Calculated properties

r²SCAN+rVV10 predicts that substitutional C on the N site (site 2 of 2) in BN [P-6m2] (1 out of 18) has a theoretical widest DOS gap near the Fermi level EF of 2.983 eV and a theoretical ε(lowest unoccupied) − ε(highest occupied) of 1.107 eV. In the lab, undoped BN (P-6m2) shows an optical gap of 6.04 eV (deep-UV cryogenic micro-photoluminescence of the exciton). LDA predicts that the BiLiSeTe (100) surface [Pmn21] (film thickness 6.7 Å) has an electron affinity χ of 4.49 eV. GGA-PBEsol gives a slab cut parallel to the (110) plane of RuZr (approximately 11 Å thick, with Pt on the outermost Ru sites) a work function Φ of 3.94 eV. GGA-PBEsol predicts that a neutral F interstitial in VO2 [Pnma] (24-atom cell) has a total magnetic moment per cell of 6.999 μB and a max. atomic spin moment ms of 1.099 μB. r²SCAN+rVV10 predicts that a neutral Zn vacancy in Mg2HgZnO4 [Amm2] (32-atom cell, from the pure elements) (remark: doubtful: it includes the strain energy of another functional's geometry) has a ΔEf of 6.01 eV. GGA-PBEsol gives a slab cut parallel to the (100) plane of InNiPdSb (thickness ≈ 7 Å, indices referred to the ordered cell, Sn substituted for the outermost In) a mean nearest-neighbor separation of 2.548 Å, a vertical distance between the top and bottom atoms of 5.894 Å and a substituent–host nearest-neighbor distance in the film of 2.609 Å. rev-vdW-DF2 gives the Pt2Mo-type Ni2V (100) surface (film thickness 7.5 Å) (remark: doubtful: it includes the strain energy of another functional's geometry) a surface energy per unit area of 2.89 J/m^2. SCAN gives a neutral H interstitial defect in Au2La [Imma] (24-atom supercell) an electronic DOS in a window of about ±0.4 eV centered on the Fermi energy of 0.643 states/eV per atom. GGA-PBEsol gives the IrO4Ti (100) surface [Cmmm] (film thickness 9.6 Å) a mean nearest-neighbor separation of 1.919 Å, a film thickness measured between the outermost atomic centers of 8.779 Å and a shortest interatomic distance of 1.843 Å. LDA gives the AlInO3 (11-20) surface [R3m] (film thickness 11.4 Å) an electron affinity χ of 5.19 eV. HSE06@PBE gives the Hf2OS3 (001) surface [P21] (film thickness 13.1 Å) an electron affinity χ of 3.45 eV. r²SCAN predicts that a neutral Au-on-Ni antisite (next to 1 Au, 3 Cu, 6 Ni and 4 Sn) in AuCuNi4Sn2 [R-3m] (32-atom supercell) has a mean radial displacement of the defect's first coordination shell (positive outward) of 0.045 Å and a greatest distance moved by any host atom of 0.177 Å.